Relaxed structures from a DFT study of interstitial Pd in LiNbO3 (R3c)

They can include metastable forms and reference structures, such as a clean host or a free molecule. Learned potentials proposed many of the starting structures, and made any amorphous part.

A periodic cell (Li38Nb38O114Pd, charge +6, atomic moments summing to 1.7 μB), relaxed in r2SCAN:
191
Lattice="7.7065 10.3818 4.6279 12.8441 -1.4831 -4.6279 -5.1376 11.8649 -4.6279" pbc="T T T"
O 8.365 8.946 -7.671
O 6.136 10.489 -7.654
O 8.59 11.682 -7.681
Li 10.181 8.856 -7.047
Li 7.663 13.324 -6.965
Li 5.136 8.887 -6.946
Nb 10.288 5.832 -6.31
Nb 7.698 10.354 -6.252
Nb 10.175 14.863 -6.315
Nb 2.595 10.353 -6.228
O 12.162 3.037 -5.36
O 9.286 4.557 -5.371
O 6.803 5.725 -5.378
O 11.949 5.739 -5.378
O 9.628 7.472 -5.382
O 1.585 8.996 -5.37
O -0.912 10.173 -5.372
O 4.272 10.19 -5.356
O 9.423 10.19 -5.375
O 1.915 11.918 -5.371
O 7.046 11.908 -5.363
O 4.179 13.458 -5.372
O 9.278 13.463 -5.376
O 6.826 14.638 -5.369
O 11.933 14.634 -5.392
O 9.576 16.365 -5.37
O 11.828 17.937 -5.379
O 4.453 7.479 -5.34
O 6.736 9.004 -5.346
O 11.993 9.105 -5.337
O 12.168 11.765 -5.34
Li -0.002 11.862 -5.319
Li 12.834 7.351 -4.724
Li 5.186 11.824 -4.702
Li 10.235 11.872 -4.698
Li 12.809 16.41 -4.654
Li 10.276 2.95 -4.605
Li 7.635 7.339 -4.65
Li 2.582 7.421 -4.629
Li 7.69 16.308 -4.6
Pd 12.865 10.386 -4.142
Nb 12.844 4.497 -3.958
Nb -0.056 8.751 -4.038
Nb 10.147 8.796 -4.046
Nb 7.754 13.316 -3.969
Nb 2.716 13.374 -4.036
Nb -2.674 13.459 -4.037
Nb 12.793 13.529 -4.041
Nb 10.279 -0.024 -3.905
Nb 7.692 4.443 -3.922
Nb 5.157 8.897 -3.916
Nb 10.273 17.806 -3.924
Nb 15.393 17.776 -3.918
O 8.601 -0.195 -3.056
O 10.951 1.541 -3.064
O 8.71 3.095 -3.057
O 13.828 3.088 -3.069
O 6.02 4.271 -3.054
O 8.385 6.007 -3.079
O 13.52 6.059 -3.088
O 11.335 7.608 -3.09
O 13.701 8.949 -3.082
O 0.776 10.397 -3.133
O 11.162 10.385 -3.103
O 16.008 10.435 -3.086
O 5.825 10.456 -3.051
O -1.671 11.916 -3.129
O 13.675 11.855 -3.102
O 8.751 11.951 -3.087
O 11.187 13.115 -3.077
O 16.246 13.122 -3.086
O 6.036 13.179 -3.072
O 0.876 13.275 -3.128
O 3.248 14.89 -3.05
O 6.128 16.432 -3.056
O 11.284 16.428 -3.078
O 8.596 17.6 -3.055
O 10.961 19.341 -3.057
O 5.82 1.529 -2.994
O 3.564 3.103 -3.049
O 11.183 4.296 -3.04
O 3.25 6.006 -3.02
O 0.992 7.538 -3.047
O 6.152 7.539 -3.043
O -1.65 8.742 -3.022
O 3.477 8.708 -3.037
O 8.617 8.754 -3.023
O 3.525 11.998 -3.023
O -1.884 14.847 -3.024
O 8.397 14.86 -3.044
O 13.552 14.866 -3.029
O 16.414 16.426 -3.042
O 0.989 16.451 -3.038
O 3.439 17.613 -3.021
O 13.72 17.6 -3.046
Li 7.719 1.481 -2.379
Li 2.644 10.328 -2.444
Li 0.004 14.92 -2.415
Li 7.695 19.263 -2.379
Li 0.03 5.91 -2.331
Li 5.141 5.939 -2.32
Li 10.242 5.947 -2.305
Li 15.407 5.942 -2.283
Li 7.717 10.373 -2.282
Nb -0.009 11.863 -2.263
Li 15.403 14.824 -2.284
Li 5.134 14.878 -2.331
Li 10.3 14.851 -2.298
Li 12.803 10.385 -1.797
Nb 5.23 11.946 -1.699
Nb -0.072 2.978 -1.646
Nb 5.143 3.001 -1.6
Nb 10.318 3.015 -1.647
Nb 2.59 7.42 -1.625
Nb 7.696 7.381 -1.594
Nb 12.806 7.38 -1.577
Nb 18.007 7.418 -1.597
Nb 10.262 11.903 -1.585
Nb 15.441 11.851 -1.588
Nb 7.725 16.244 -1.649
Nb 2.541 16.32 -1.617
Nb 12.821 16.336 -1.591
Nb 5.096 20.745 -1.598
O 9.397 7.204 -0.757
O 14.51 7.243 -0.765
O 17.312 8.977 -0.758
O 4.158 10.511 -0.771
O 9.292 10.504 -0.761
O 14.719 13.389 -0.76
O 11.818 14.955 -0.751
O 1.859 0.052 -0.74
O 4.126 1.629 -0.745
O 1.66 2.82 -0.744
O 6.822 2.806 -0.742
O 4.445 4.536 -0.726
O 9.592 4.494 -0.728
O 11.853 6.035 -0.725
O 1.572 6.084 -0.728
O 6.705 6.051 -0.713
O 4.238 7.265 -0.715
O 12.165 8.942 -0.691
O 1.861 9.001 -0.736
O 7.056 8.959 -0.749
O 14.402 10.504 -0.718
O 19.556 10.509 -0.733
O 1.551 11.749 -0.715
O 6.819 11.697 -0.744
O 11.93 11.681 -0.693
O 17.083 11.686 -0.734
O 4.457 13.403 -0.746
O 9.579 13.405 -0.727
O 1.538 14.917 -0.741
O 6.692 14.942 -0.736
O 4.215 16.114 -0.73
O 9.368 16.134 -0.73
O 1.857 17.834 -0.714
O 6.992 17.823 -0.744
O 4.116 19.376 -0.726
O 1.677 20.575 -0.719
Li 2.57 4.508 -0.067
Li 2.607 13.384 -0.074
Li 5.071 17.767 -0.065
Li 7.687 4.455 0.001
Li 5.257 8.855 -0.021
Li 10.267 8.88 -0.007
Li 15.423 8.898 -0.017
Li 7.713 13.36 0.027
Li 12.824 13.357 -0.006
Li 2.562 22.227 -0.002
Nb 2.774 10.314 0.55
Nb 5.124 5.944 0.711
Nb 10.244 5.929 0.729
Nb 7.715 10.372 0.706
Nb 5.094 14.808 0.668
Nb 10.281 14.846 0.725
Nb 12.838 10.377 0.779
O 6.013 10.187 1.547
O 3.443 5.746 1.585
O 5.809 7.486 1.58
O 10.935 7.467 1.58
O 3.527 8.997 1.595
O 8.697 9.01 1.575
O 13.825 9.02 1.635
O 11.171 10.206 1.639
O 8.372 11.927 1.574
O 6.099 13.469 1.587
O 8.591 14.651 1.571
O 5.815 16.362 1.561
Li 7.692 7.411 2.311
Li 5.138 11.825 2.329
Li 10.265 11.877 2.252

A periodic cell (Li16Nb16O48Pd, charge +6, net moment 2 μB), relaxed in HSE06 with forces of up to 0.14 eV/Å left:
81
Lattice="-5.1376 -8.8986 0 -10.2753 0 0 -5.1376 -2.9662 -9.2559" pbc="T T T"
Li -7.681 -7.426 -9.14
Li -10.268 -2.887 -8.816
Nb -17.958 -10.39 -8.521
Nb -15.346 -5.942 -8.536
Nb -10.194 -5.862 -8.534
Nb -12.784 -10.368 -8.378
O -9.296 -10.619 -7.664
O -17.313 -8.839 -7.709
O -14.327 -7.228 -7.652
O -9.201 -7.166 -7.674
O -11.872 -6.108 -7.652
O -6.689 -6.142 -7.655
O -14.692 -4.394 -7.652
O -14.434 -10.554 -7.557
O -12.091 -8.847 -7.63
O -9.614 -4.357 -7.624
O -6.68 -2.833 -7.623
O -11.768 -2.744 -7.58
Li -10.119 -8.865 -7.259
Li -15.408 -8.838 -7.088
Li -7.71 -4.489 -6.976
Li -12.741 -4.387 -7.05
Nb -12.706 -7.283 -6.321
Nb -5.07 -3.133 -6.297
Nb -7.618 -7.403 -6.242
Nb -10.266 -2.902 -6.135
O -10.928 -10.406 -5.371
O -8.655 -8.755 -5.424
O -13.685 -8.724 -5.36
O -16.256 -7.661 -5.363
O -11.107 -7.557 -5.328
O -13.413 -5.888 -5.314
O -8.265 -5.912 -5.344
O -11.265 -4.258 -5.295
O -6.083 -4.317 -5.308
O -13.759 -3.198 -5.31
O -8.619 -3.209 -5.266
O -16.018 -10.327 -5.21
Li -17.967 -10.405 -4.821
Li -10.188 -5.836 -4.828
Li -15.39 -5.961 -4.678
Li -7.668 -1.586 -4.617
Nb -10.301 -9.059 -4.283
Nb -15.073 -8.802 -4.109
Nb -12.799 -4.444 -3.981
Nb -7.696 -4.426 -3.942
O -11.699 -9.087 -3.021
O -9.347 -7.391 -2.98
O -14.716 -7.348 -3.043
O -6.727 -5.86 -2.952
O -11.802 -5.752 -2.995
O -9.306 -4.782 -3.043
O -4.182 -4.648 -3.037
O -7.049 -2.957 -3.026
O -12.183 -2.874 -3.045
O -9.16 -1.243 -3.039
O -4.008 -1.115 -3.043
O -6.719 -8.844 -2.928
Li -10.14 -2.89 -2.404
Li -5.162 -2.933 -2.354
Li -12.783 -7.482 -2.333
Pd -7.641 -7.369 -2.017
Li -10.274 -9.033 -1.658
Nb -2.489 -1.633 -1.652
Nb -10.393 -5.84 -1.627
Nb -4.973 -5.791 -1.649
Nb -7.681 -1.476 -1.589
O -8.333 -8.76 -0.797
O -11.108 -7.324 -0.764
O -6.156 -7.252 -0.771
O -8.525 -6.152 -0.781
O -13.387 -8.832 -0.727
O -13.726 -6.147 -0.699
O -10.889 -4.392 -0.666
O -5.691 -4.38 -0.712
O -8.674 -2.781 -0.728
O -3.521 -2.771 -0.698
O -11.167 -1.655 -0.74
O -5.975 -1.623 -0.742
Li -15.335 -8.885 -0.119
Li -7.614 -4.419 -0.145

A periodic cell (Li16Nb16O48Pd, charge +5, net moment 1 μB), relaxed in HSE06:
81
Lattice="-5.1376 -8.8986 0 -10.2753 0 0 -5.1376 -2.9662 -9.2559" pbc="T T T"
Li -17.928 -7.438 -9.163
Li -10.282 -2.903 -8.819
Nb -17.946 -10.39 -8.514
Nb -15.334 -5.933 -8.547
Nb -10.198 -5.871 -8.528
Nb -12.788 -10.366 -8.398
O -9.301 -10.617 -7.676
O -17.316 -8.84 -7.704
O -14.323 -7.229 -7.666
O -9.214 -7.178 -7.667
O -11.875 -6.105 -7.664
O -6.696 -6.15 -7.68
O -14.716 -4.398 -7.651
O -14.435 -10.562 -7.578
O -12.098 -8.85 -7.64
O -9.609 -4.364 -7.621
O -11.778 -2.753 -7.571
O -6.68 -2.821 -7.632
Li -10.127 -8.883 -7.167
Li -15.4 -8.839 -7.088
Li -7.688 -4.48 -6.968
Li -12.772 -4.395 -7.044
Nb -12.709 -7.296 -6.318
Nb -5.079 -3.069 -6.268
Nb -7.611 -7.374 -6.246
Nb -10.257 -2.925 -6.127
O -10.846 -10.355 -5.364
O -13.699 -8.727 -5.365
O -8.625 -8.729 -5.404
O -16.248 -7.645 -5.381
O -8.254 -5.878 -5.362
O -11.118 -7.561 -5.343
O -13.417 -5.893 -5.328
O -11.238 -4.279 -5.286
O -6.078 -4.28 -5.31
O -13.734 -3.214 -5.324
O -8.602 -3.174 -5.282
O -16.024 -10.33 -5.222
Li -17.974 -10.406 -4.804
Li -15.398 -5.941 -4.693
Li -10.149 -5.9 -4.708
Li -7.6 -1.546 -4.624
Nb -10.23 -8.97 -4.184
Nb -15.09 -8.819 -4.106
Nb -12.804 -4.456 -3.986
Nb -7.715 -4.411 -3.921
O -4.004 -1.209 -3.053
O -11.713 -9.103 -3.019
O -6.752 -8.856 -2.958
O -14.734 -7.354 -3.047
O -9.471 -7.416 -2.968
O -6.755 -5.856 -2.978
O -11.814 -5.776 -3.007
O -9.317 -4.678 -3.042
O -4.182 -4.664 -3.046
O -12.165 -2.904 -3.042
O -7.028 -2.942 -3.019
O -9.167 -1.243 -3.038
Li -10.142 -2.913 -2.375
Li -5.133 -2.916 -2.39
Li -12.806 -7.486 -2.334
Pd -7.683 -7.395 -2.049
Li -10.224 -8.927 -1.666
Nb -10.377 -5.902 -1.666
Nb -2.499 -1.656 -1.66
Nb -5.001 -5.805 -1.643
Nb -7.654 -1.467 -1.588
O -8.35 -8.79 -0.813
O -6.165 -7.258 -0.791
O -8.536 -6.173 -0.793
O -11.165 -1.665 -0.753
O -13.394 -8.832 -0.732
O -11.161 -7.309 -0.721
O -13.753 -6.144 -0.699
O -10.838 -4.426 -0.692
O -5.707 -4.375 -0.721
O -8.658 -2.769 -0.723
O -3.514 -2.798 -0.696
O -5.955 -1.598 -0.736
Li -15.337 -8.89 -0.104
Li -7.635 -4.42 -0.137

A periodic cell (Li16Nb16O48Pd, charge +4), relaxed in HSE06 with forces of up to 0.16 eV/Å left:
81
Lattice="-5.1376 -8.8986 0 -10.2753 0 0 -5.1376 -2.9662 -9.2559" pbc="T T T"
Li -10.272 -3.011 -9.199
Li -5.081 -3.009 -8.843
Nb -10.304 -5.999 -8.556
Nb -12.802 -10.454 -8.539
Nb -17.996 -10.415 -8.531
Nb -15.41 -5.987 -8.44
O -14.447 -10.697 -7.71
O -17.364 -8.894 -7.692
O -12.2 -8.922 -7.676
O -14.442 -7.334 -7.656
O -9.288 -7.305 -7.66
O -11.939 -6.231 -7.695
O -6.799 -6.17 -7.68
O -9.665 -4.483 -7.69
O -11.84 -2.839 -7.713
O -9.334 -10.667 -7.603
O -14.76 -4.478 -7.609
O -6.661 -2.854 -7.643
Li -15.429 -9.035 -7.149
Li -10.287 -8.972 -7.052
Li -12.801 -4.492 -6.998
Li -7.72 -4.456 -6.995
Nb -12.836 -7.489 -6.262
Nb -7.801 -7.43 -6.281
Nb -10.271 -3.058 -6.266
Nb -5.117 -2.998 -6.152
O -16.064 -10.388 -5.445
O -13.823 -8.815 -5.366
O -16.365 -7.643 -5.395
O -13.463 -5.975 -5.35
O -11.304 -4.343 -5.397
O -8.651 -3.254 -5.377
O -10.926 -10.381 -5.304
O -8.721 -8.771 -5.343
O -11.206 -7.694 -5.346
O -8.364 -5.953 -5.334
O -6.15 -4.328 -5.316
O -13.782 -3.223 -5.279
Li -10.296 -5.937 -4.706
Li -12.808 -1.555 -4.722
Li -7.751 -1.577 -4.717
Li -15.413 -5.958 -4.646
Nb -15.504 -8.887 -4.186
Nb -10.278 -8.919 -4.012
Nb -12.83 -4.588 -3.959
Nb -7.653 -4.472 -3.948
O -6.735 -9.201 -3.075
O -9.622 -7.406 -3.059
O -11.817 -5.844 -3.071
O -4.179 -4.778 -3.051
O -7.09 -2.952 -3.055
O -4.133 -1.367 -3.064
O -11.923 -9.142 -3.035
O -14.835 -7.532 -3.034
O -6.729 -5.793 -3.031
O -9.394 -4.584 -3.022
O -12.08 -3.025 -3.028
O -9.387 -1.421 -3.001
Li -7.644 -7.469 -2.391
Li -12.9 -7.408 -2.383
Li -5.157 -3.102 -2.371
Pd -10.275 -3.006 -2.093
Li -15.445 -8.92 -1.686
Nb -10.226 -6.115 -1.658
Nb -2.728 -1.52 -1.699
Nb -7.626 -1.417 -1.688
Nb -5.132 -5.988 -1.611
O -6.088 -7.39 -0.756
O -10.906 -4.395 -0.831
O -8.775 -2.884 -0.83
O -3.593 -2.854 -0.758
O -11.125 -1.73 -0.843
O -13.59 -8.933 -0.74
O -8.313 -8.944 -0.733
O -11.274 -7.282 -0.723
O -13.778 -6.228 -0.742
O -8.629 -6.227 -0.739
O -5.767 -4.476 -0.74
O -6.118 -1.748 -0.709
Li -12.865 -4.507 -0.104
Li -7.697 -4.533 -0.102

A periodic cell (Li16Nb16O48Pd, charge +3, net moment 1 μB), relaxed in HSE06 with forces of up to 0.19 eV/Å left:
81
Lattice="-5.1376 -8.8986 0 -10.2753 0 0 -5.1376 -2.9662 -9.2559" pbc="T T T"
Li -10.285 -3.003 -9.223
Li -5.122 -3.026 -8.847
Nb -10.29 -5.993 -8.561
Nb -18 -10.43 -8.546
Nb -12.821 -10.442 -8.544
Nb -15.416 -5.973 -8.473
O -14.46 -10.681 -7.698
O -17.359 -8.908 -7.705
O -12.206 -8.913 -7.684
O -14.436 -7.31 -7.677
O -9.29 -7.313 -7.672
O -11.928 -6.219 -7.695
O -6.795 -6.194 -7.699
O -9.655 -4.483 -7.685
O -11.847 -2.847 -7.712
O -9.341 -10.67 -7.621
O -14.762 -4.475 -7.611
O -6.686 -2.837 -7.635
Li -15.421 -9.002 -7.147
Li -10.294 -8.977 -7.018
Li -12.816 -4.49 -6.988
Li -7.707 -4.483 -6.989
Nb -12.821 -7.472 -6.262
Nb -7.788 -7.461 -6.292
Nb -10.271 -3.051 -6.263
Nb -5.126 -3.009 -6.159
O -16.072 -10.397 -5.425
O -13.83 -8.806 -5.381
O -16.358 -7.653 -5.403
O -11.208 -7.69 -5.353
O -13.467 -5.966 -5.358
O -8.339 -5.962 -5.381
O -11.294 -4.342 -5.388
O -8.656 -3.252 -5.365
O -10.932 -10.39 -5.31
O -8.718 -8.784 -5.349
O -6.14 -4.346 -5.342
O -13.782 -3.225 -5.294
Li -15.408 -5.96 -4.659
Li -10.263 -5.956 -4.687
Li -12.817 -1.566 -4.666
Li -7.747 -1.57 -4.693
Nb -15.481 -8.885 -4.182
Nb -10.268 -8.957 -3.972
Nb -12.828 -4.567 -3.952
Nb -7.664 -4.504 -3.948
O -6.719 -9.191 -3.05
O -11.831 -5.844 -3.066
O -9.333 -4.778 -3.098
O -4.179 -4.767 -3.05
O -4.124 -1.362 -3.05
O -11.928 -9.156 -3.04
O -14.823 -7.524 -3.04
O -9.633 -7.444 -3.04
O -6.693 -5.815 -3.048
O -12.119 -3 -3.048
O -7.099 -2.97 -3.047
O -9.374 -1.389 -3.027
Li -7.665 -7.462 -2.39
Li -12.884 -7.431 -2.381
Li -5.13 -3.072 -2.374
Pd -10.271 -2.99 -2.14
Li -15.445 -8.918 -1.68
Nb -10.236 -6.094 -1.657
Nb -7.635 -1.454 -1.679
Nb -5.14 -5.977 -1.619
Nb -2.657 -1.494 -1.627
O -10.912 -4.391 -0.855
O -6.098 -7.377 -0.756
O -8.764 -2.87 -0.827
O -3.581 -2.843 -0.751
O -13.589 -8.94 -0.749
O -8.371 -8.904 -0.743
O -11.282 -7.294 -0.738
O -13.785 -6.226 -0.746
O -8.642 -6.206 -0.732
O -5.772 -4.469 -0.744
O -6.103 -1.737 -0.716
O -11.204 -1.605 -0.692
Li -12.852 -4.51 -0.1
Li -7.707 -4.516 -0.084

A periodic cell (Li16Nb16O48Pd, charge +2, net moment 2 μB), relaxed in HSE06 with forces of up to 0.12 eV/Å left:
81
Lattice="-5.1376 -8.8986 0 -10.2753 0 0 -5.1376 -2.9662 -9.2559" pbc="T T T"
Li -10.276 -3.01 -9.249
Li -5.127 -3.049 -8.854
Nb -17.999 -10.44 -8.554
Nb -12.831 -10.438 -8.558
Nb -10.274 -5.988 -8.568
Nb -15.412 -5.99 -8.505
O -14.464 -10.675 -7.701
O -17.364 -8.925 -7.697
O -12.197 -8.91 -7.702
O -14.429 -7.304 -7.666
O -9.279 -7.308 -7.681
O -11.912 -6.212 -7.692
O -6.79 -6.192 -7.7
O -9.646 -4.476 -7.68
O -11.854 -2.858 -7.704
O -9.348 -10.674 -7.635
O -14.789 -4.479 -7.622
O -6.698 -2.841 -7.648
Li -15.418 -8.987 -7.142
Li -10.282 -8.97 -7.002
Li -12.843 -4.492 -6.997
Li -7.701 -4.494 -6.988
Nb -12.813 -7.461 -6.275
Nb -7.764 -7.462 -6.276
Nb -10.277 -3.051 -6.263
Nb -5.146 -3.003 -6.172
O -16.074 -10.398 -5.421
O -13.829 -8.8 -5.418
O -8.707 -8.782 -5.359
O -11.203 -7.682 -5.357
O -16.347 -7.647 -5.412
O -13.478 -5.966 -5.373
O -8.345 -5.954 -5.38
O -11.293 -4.34 -5.377
O -8.665 -3.239 -5.357
O -10.937 -10.39 -5.318
O -6.155 -4.345 -5.342
O -13.796 -3.239 -5.332
Li -15.419 -5.965 -4.666
Li -10.264 -5.969 -4.663
Li -12.837 -1.565 -4.673
Li -7.739 -1.54 -4.665
Nb -15.437 -8.904 -4.165
Nb -12.853 -4.561 -3.955
Nb -10.28 -8.937 -3.941
Nb -7.676 -4.506 -3.947
O -6.698 -9.19 -3.051
O -14.832 -7.485 -3.051
O -9.344 -4.786 -3.097
O -4.215 -4.77 -3.065
O -12.269 -2.988 -3.089
O -9.267 -1.268 -3.081
O -11.897 -9.15 -3.017
O -9.632 -7.436 -3.041
O -11.845 -5.831 -3.046
O -6.716 -5.813 -3.041
O -7.102 -2.974 -3.038
O -4.129 -1.35 -3.039
Li -12.873 -7.458 -2.374
Li -7.684 -7.467 -2.389
Li -5.129 -3.05 -2.373
Pd -10.272 -3.013 -2.235
Li -15.434 -8.916 -1.682
Nb -10.274 -6.06 -1.615
Nb -5.134 -5.977 -1.627
Nb -7.66 -1.508 -1.633
Nb -2.638 -1.507 -1.643
O -6.095 -7.376 -0.763
O -13.595 -8.941 -0.746
O -8.356 -8.909 -0.75
O -11.289 -7.333 -0.741
O -13.786 -6.221 -0.744
O -8.644 -6.21 -0.733
O -10.927 -4.491 -0.73
O -5.768 -4.465 -0.744
O -8.677 -2.857 -0.723
O -3.561 -2.846 -0.741
O -6.067 -1.728 -0.725
O -11.177 -1.632 -0.742
Li -12.851 -4.518 -0.058
Li -7.686 -4.523 -0.076

A periodic cell (Li16Nb16O48Pd, charge +1, net moment 1 μB), relaxed in HSE06 with forces of up to 0.12 eV/Å left:
81
Lattice="-5.1376 -8.8986 0 -10.2753 0 0 -5.1376 -2.9662 -9.2559" pbc="T T T"
Li -5.146 -3.052 -8.857
Nb -18.004 -10.454 -8.569
Nb -12.847 -10.443 -8.578
Nb -10.278 -5.96 -8.592
Nb -15.394 -6 -8.528
O -14.476 -10.675 -7.709
O -9.358 -10.67 -7.651
O -17.368 -8.935 -7.707
O -12.209 -8.908 -7.72
O -9.268 -7.296 -7.691
O -11.88 -6.221 -7.661
O -6.778 -6.203 -7.707
O -9.639 -4.468 -7.681
O -11.865 -2.867 -7.708
O -14.441 -7.318 -7.642
O -14.824 -4.474 -7.611
O -6.716 -2.837 -7.647
Li -15.427 -8.982 -7.143
Li -10.282 -8.965 -6.989
Li -12.874 -4.499 -7.017
Li -7.691 -4.516 -6.997
Nb -12.817 -7.46 -6.274
Nb -7.774 -7.466 -6.297
Nb -10.279 -3.052 -6.263
Nb -5.162 -3.005 -6.184
O -16.081 -10.401 -5.425
O -13.825 -8.817 -5.424
O -8.701 -8.779 -5.378
O -16.342 -7.661 -5.413
O -11.211 -7.68 -5.358
O -13.499 -5.973 -5.382
O -8.339 -5.947 -5.397
O -11.299 -4.34 -5.375
O -13.806 -3.246 -5.366
O -8.671 -3.23 -5.355
O -10.935 -10.383 -5.321
O -6.164 -4.341 -5.34
Li -15.429 -5.968 -4.679
Li -10.265 -5.981 -4.665
Li -12.866 -1.568 -4.667
Li -7.72 -1.531 -4.63
Nb -15.425 -8.903 -4.177
Nb -12.873 -4.55 -3.96
Nb -10.297 -8.937 -3.911
Nb -7.687 -4.517 -3.945
O -6.678 -9.202 -3.052
O -14.833 -7.486 -3.059
O -9.332 -4.826 -3.12
O -4.253 -4.787 -3.077
O -12.443 -2.978 -3.109
O -9.189 -1.221 -3.09
O -11.874 -9.138 -2.995
O -9.632 -7.417 -3.043
O -11.86 -5.818 -3.036
O -6.731 -5.829 -3.042
O -7.097 -2.98 -3.022
O -4.133 -1.32 -3.016
Li -12.866 -7.489 -2.364
Li -7.705 -7.487 -2.387
Li -5.125 -3.012 -2.376
Pd -10.212 -2.956 -2.343
Li -15.415 -8.891 -1.69
Nb -10.283 -6.027 -1.625
Nb -5.135 -5.968 -1.638
Nb -7.726 -1.594 -1.595
Nb -2.581 -1.527 -1.637
O -13.595 -8.944 -0.751
O -8.342 -8.908 -0.765
O -6.092 -7.377 -0.766
O -13.789 -6.218 -0.751
O -11.293 -7.315 -0.744
O -8.649 -6.205 -0.735
O -10.902 -4.471 -0.728
O -5.769 -4.473 -0.734
O -3.532 -2.846 -0.727
O -6.041 -1.743 -0.744
O -11.153 -1.606 -0.719
O -8.516 -2.838 -0.467
Li -5.139 -0.045 -0.061
Li -7.67 -4.56 0
Li -12.837 -4.519 -0.043

A periodic cell (Li16Nb16O48Pd), relaxed in HSE06 with forces of up to 0.20 eV/Å left:
81
Lattice="-5.1376 -8.8986 0 -10.2753 0 0 -5.1376 -2.9662 -9.2559" pbc="T T T"
Li -12.844 -7.52 -9.221
Li -5.13 -3.07 -8.848
Nb -18.005 -10.48 -8.587
Nb -12.845 -10.452 -8.567
Nb -10.339 -5.904 -8.63
Nb -15.414 -6.001 -8.547
O -14.484 -10.666 -7.711
O -17.399 -8.94 -7.703
O -12.217 -8.922 -7.691
O -9.302 -7.28 -7.691
O -6.799 -6.187 -7.699
O -9.663 -4.453 -7.684
O -11.852 -2.864 -7.675
O -9.35 -10.69 -7.646
O -14.438 -7.297 -7.625
O -11.909 -6.213 -7.645
O -14.821 -4.477 -7.592
O -6.707 -2.838 -7.641
Li -15.449 -8.976 -7.181
Li -10.293 -8.989 -6.978
Li -12.874 -4.494 -6.985
Li -7.703 -4.492 -6.966
Nb -7.853 -7.432 -6.342
Nb -10.28 -3.04 -6.251
Nb -12.816 -7.441 -6.25
Nb -5.141 -3.024 -6.171
O -8.588 -3.207 -5.467
O -16.079 -10.371 -5.441
O -10.918 -10.382 -5.359
O -13.843 -8.796 -5.408
O -8.712 -8.764 -5.369
O -16.375 -7.609 -5.425
O -8.335 -5.918 -5.401
O -11.275 -4.348 -5.363
O -11.219 -7.684 -5.332
O -13.486 -5.958 -5.343
O -6.163 -4.33 -5.312
O -13.78 -3.241 -5.321
Li -12.819 -10.365 -4.72
Li -10.261 -6.022 -4.667
Li -12.876 -1.539 -4.654
Li -5.178 -5.918 -4.648
Nb -15.496 -8.805 -4.21
Nb -10.276 -8.972 -3.882
Nb -12.842 -4.529 -3.905
Nb -7.74 -4.427 -3.922
O -6.69 -9.19 -3.05
O -14.86 -7.42 -3.075
O -9.377 -5.069 -3.134
O -11.883 -9.173 -3.016
O -9.635 -7.53 -2.96
O -11.884 -5.844 -3.002
O -6.746 -5.748 -3.001
O -4.214 -4.731 -3.031
Pd -9.819 -3.071 -2.989
O -12.254 -3 -3.037
O -6.916 -2.945 -3.05
O -4.085 -1.383 -3.043
O -9.232 -1.089 -3.033
Li -7.728 -7.445 -2.356
Li -5.08 -2.988 -2.363
Li -12.859 -7.529 -2.34
Li -15.392 -8.925 -1.692
Nb -7.827 -1.666 -1.702
Nb -10.306 -5.992 -1.579
Nb -5.167 -5.961 -1.624
Nb -2.538 -1.552 -1.608
O -6.101 -7.384 -0.767
O -13.566 -8.964 -0.737
O -8.334 -8.931 -0.745
O -11.307 -7.341 -0.732
O -13.812 -6.222 -0.74
O -8.653 -6.209 -0.71
O -5.798 -4.488 -0.696
O -3.555 -2.852 -0.727
O -6.095 -1.785 -0.728
O -11.167 -1.629 -0.687
O -10.93 -4.524 -0.618
O -8.613 -2.867 -0.516
Li -5.166 -0.059 -0.103
Li -12.872 -4.531 -0.029

A periodic cell (Li16Nb16O48Pd, charge +2), relaxed in HSE06 with forces of up to 0.15 eV/Å left:
81
Lattice="-5.1376 -8.8986 0 -10.2753 0 0 -5.1376 -2.9662 -9.2559" pbc="T T T"
Li -5.15 -2.989 -8.829
Nb -17.997 -10.442 -8.568
Nb -12.842 -10.435 -8.552
Nb -10.273 -5.985 -8.573
Nb -15.419 -5.942 -8.512
O -14.476 -10.667 -7.691
O -17.352 -8.92 -7.716
O -12.221 -8.897 -7.699
O -14.429 -7.273 -7.693
O -9.286 -7.322 -7.69
O -11.912 -6.211 -7.693
O -6.78 -6.218 -7.706
O -9.645 -4.479 -7.687
O -11.845 -2.853 -7.717
O -9.336 -10.666 -7.629
O -14.755 -4.465 -7.607
O -6.706 -2.797 -7.605
Li -15.415 -8.966 -7.147
Li -10.306 -8.981 -7.003
Li -12.818 -4.496 -6.984
Li -7.692 -4.502 -7.006
Nb -12.815 -7.459 -6.265
Nb -7.773 -7.488 -6.308
Nb -10.269 -3.042 -6.26
Nb -5.121 -3.013 -6.16
O -16.081 -10.409 -5.408
O -13.841 -8.804 -5.395
O -16.355 -7.674 -5.403
O -11.213 -7.691 -5.365
O -13.465 -5.958 -5.36
O -8.316 -5.965 -5.44
O -6.12 -4.367 -5.361
O -11.286 -4.345 -5.391
O -8.656 -3.257 -5.361
O -10.937 -10.405 -5.315
O -8.72 -8.79 -5.35
O -13.771 -3.217 -5.297
Li -15.397 -5.971 -4.67
Li -10.244 -5.984 -4.702
Li -7.73 -1.572 -4.698
Li -12.831 -1.563 -4.62
Nb -15.457 -8.895 -4.165
Nb -7.66 -4.539 -3.968
Nb -10.256 -8.984 -3.939
Nb -12.819 -4.54 -3.944
O -9.252 -4.994 -3.17
O -11.831 -5.841 -3.073
O -6.643 -5.84 -3.068
O -11.947 -9.182 -3.049
O -6.71 -9.185 -3.02
O -14.804 -7.527 -3.043
O -9.656 -7.502 -3.001
O -4.168 -4.758 -3.046
O -12.155 -2.978 -3.05
O -7.118 -2.999 -3.039
O -9.373 -1.367 -3.038
O -4.131 -1.372 -3.039
Li -7.693 -7.458 -2.385
Li -12.864 -7.441 -2.387
Li -5.111 -3.055 -2.372
Pd -10.283 -2.984 -2.181
Li -15.438 -8.924 -1.661
Nb -10.255 -6.045 -1.652
Nb -7.652 -1.484 -1.69
Nb -5.144 -5.972 -1.629
Nb -2.586 -1.471 -1.565
O -10.941 -4.396 -0.85
O -13.591 -8.949 -0.75
O -8.415 -8.862 -0.758
O -11.289 -7.295 -0.755
O -13.785 -6.228 -0.752
O -8.775 -2.863 -0.824
O -6.102 -7.366 -0.748
O -8.658 -6.176 -0.725
O -5.773 -4.468 -0.749
O -3.571 -2.834 -0.741
O -6.109 -1.745 -0.723
O -1.031 -1.462 -0.498
Li -12.852 -4.514 -0.098
Li -7.724 -4.498 -0.056
Li -5.157 -0.026 -0.001
